hexagonal Zr3Ag3Cu2 (No. 189); EAM (force field) (remark: doubtful: it relaxed to a cell whose proportions differ from the given one's by over 8%); lowest optical phonon at the zone centre (negative if imaginary): 57.82 cm⁻¹
tetragonal LaCdAsO (No. 129); DFT-PBEsol (remark: doubtful); mean electronic relative permittivity: 10.71; long-wavelength refractive index (mean over directions): 3.272
tetragonal ZnPdCu2 (No. 123); DFT (LDA) (remark: doubtful: the cell and its end members may not have kept one structure); energy of mixing from PdCu and ZnCu in the Pm-3m structure: -168.2 meV/atom
cubic Tl3SO4F (No. 215); hybrid DFT (HSE06); lowest optical phonon at the zone centre (negative if imaginary): -65.58 cm⁻¹
MoZn8 (I4/mmm); DFT (r2SCAN); density of states within about 0.2 eV of the Fermi level: 0.347 states/eV per atom
tetragonal BaCa2PAs (No. 99), on the lattice of BaCa2PSb; DFT (r2SCAN); mean distance to the nearest neighbour: 2.906 Å; mean distance from the As site to its 4 nearest neighbours: 3.091 Å
trigonal V5Mo (No. 164), -1.2% biaxial strain in the (0001) plane; WC; density of states within about 0.2 eV of the Fermi level: 1.469 states/eV per atom
rhombohedral Li2MgZnH6 (No. 146), at 3 GPa; hybrid DFT (HSE06); volume: 8.3 Å³/atom
YZnAsO (R-3m); PBEsol+U (remark: doubtful); mean electron mass: 0.34 m_e
tetragonal Ni5Ag (No. 123); PET-OMat-S (machine-learned potential); bulk modulus: 173 GPa
cubic Ba3PtN (No. 221); optB88-vdW; density of states within about 0.2 eV of the Fermi level: 0.602 states/eV per atom
wurtzite BP (P63mc), -2% biaxial strain in the (0001) plane; PBEsol on HSE06 bands + spin-orbit coupling (remark: doubtful); electron mobility at 300 K (mean over directions): 3602 cm²/(V s); electron mobility at 300 K (in the strained plane, on average): 2905 cm²/(V s); electron mobility at 300 K (normal to the strained plane): 4997 cm²/(V s); hole mobility at 300 K (mean over directions): 1975 cm²/(V s); hole mobility at 300 K (in the strained plane, on average): 2159 cm²/(V s); vs measured: unstrained BP (F-43m): electron mobility 40 cm²/(V s) (300 K); unstrained BP (zincblende, F-43m): hole mobility 500 cm²/(V s) (300 K, heavy holes)
MnP-type PtGe (No. 62); DFT (r2SCAN); energy of formation: -0.47 eV/atom; vs measured: formation enthalpy -90.79 kJ/mol, or -0.4705 eV/atom (direct synthesis calorimetry)
cubic KPN2 (No. 227), on the lattice of RbPN2; DFT-PBEsol (remark: without LO-TO splitting); top optical phonon: 1277 cm-1
InGeS3 (C2/m), -3% biaxial strain in the (001) plane; HSE06+D3(BJ); calculated smallest direct gap: 2.357 eV
tetragonal Zr6WPt (No. 139), -2.4% uniaxial strain along [110], other dimensions held; AM05; density of states within about 0.2 eV of the Fermi level: 1.105 states/eV per atom
monoclinic FeCo3Pd2 (No. 10); DFT-PBEsol (remark: without LO-TO splitting); top optical phonon: 282 cm-1
monoclinic Mg2NaInSe4 (No. 8), on the lattice of Mg2AgInSe4; hybrid DFT (HSE06); mean distance to the nearest neighbour: 2.564 Å; mean distance from the Na site to its 4 nearest neighbours: 2.718 Å
tetragonal InGa3P2Sb2 (No. 115), -2% biaxial strain in the (001) plane; DFT-PBEsol; energy relative to the unstrained cell: 6.355 meV/atom; mean in-plane stress, positive in tension: -2.054 GPa
InBSb2 (P-4m2), +0.8% uniaxial strain along [001]; DFT (r2SCAN); density of states within about 0.2 eV of the Fermi level: 0.083 states/eV per atom; energy relative to the unstrained cell: 0.481 meV/atom; uniaxial stress, positive in tension: 0.717 GPa
tetragonal ZnHg4Se2Te3 (No. 119); DFT (r2SCAN); volume: 31.7 Å³/atom
trigonal Ta2NbMo3C3 (No. 156); DFT (r2SCAN); density of states within about 0.2 eV of the Fermi level: 0.346 states/eV per atom
cubic Co7Al (No. 225), +0.75% uniaxial strain along [001]; PBEsol+SOC; net moment: 1.26 μB/atom
K2LiAlH6 (Fm-3m); QSGW; calculated smallest direct gap: 6.240 eV